formula	symmetry	method	volume [Å³/atom]	expt.
W<sub>3</sub>La<sub>2</sub>O<sub>12</sub>	P-42<sub>1</sub>m	r2SCAN0	19.0	-
AlCa<sub>3</sub>O	Pm-3m	GGA-PBEsol	21.9	-
MoDy<sub>2</sub>O<sub>6</sub>	C2/c	r2SCAN+U	12.7	volume 12.88 Å³/atom (diffraction)
MoVH<sub>4</sub>	P4/mmm	r²SCAN	6.8	-
BaW6Br11Cl3	R3	r²SCAN	32.1	-
Ti<sub>2</sub>Mg<sub>3</sub>Sc<sub>2</sub>B<sub>12</sub>N	R3m	r²SCAN	9.5	-
In<sub>2</sub>NbZr<sub>2</sub>Ca	P4/mmm	GGA-PBEsol	22.6	-
UNa<sub>4</sub>O<sub>5</sub>	I4/m	r2SCAN+rVV10	12.7	-
Se<sub>3</sub>S	P3<sub>1</sub>21	r²SCAN	28.9	-
TaTlS<sub>3</sub>	Pnma	r2SCAN+rVV10	23.0	volume 22.97 Å³/atom (diffraction)
Au<sub>3</sub>Si<sub>4</sub>P<sub>4</sub>H	Cmc2<sub>1</sub>	r²SCAN	20.4	-
W<sub>2</sub>LaTlO<sub>8</sub>	I-4	r2SCAN+rVV10	15.2	-
La<sub>2</sub>SrC<sub>6</sub>	P2<sub>1</sub>/c	r²SCAN	17.0	-
InBa<sub>2</sub>O<sub>3</sub>F	P4/nmm	HSE	17.3	-
GaN	P4<sub>2</sub>/mnm	r²SCAN	11.9	GaN (P63mc): volume 11.52 Å³/atom (diffraction)
GaInCdGeN<sub>4</sub>	Pc	r²SCAN	13.2	-
CuFe<sub>4</sub>Nb<sub>2</sub>Ti<sub>3</sub>As<sub>5</sub>	I-4m2	r²SCAN	15.0	-
triclinic Bi<sub>2</sub>Rh	-	optB86b-vdW	25.5	Bi2Rh (P21/c): volume 24.14 Å³/atom (diffraction)
Pb<sub>2</sub>GaIn	P2/c	r²SCAN	27.2	-
Cu<sub>3</sub>BO<sub>3</sub>	R-3c	r2SCAN+U	11.8	-
B<sub>3</sub>O<sub>2</sub>F<sub>5</sub>	P2<sub>1</sub>/c	r²SCAN	11.8	-
Ga<sub>3</sub>In<sub>2</sub>YO<sub>9</sub>	P6<sub>3</sub>cm	r²SCAN	11.7	-
PdSi<sub>64</sub>	P-43m	r²SCAN	20.0	-
NaC<sub>3</sub>	P-3m1	r2SCAN+rVV10	15.3	-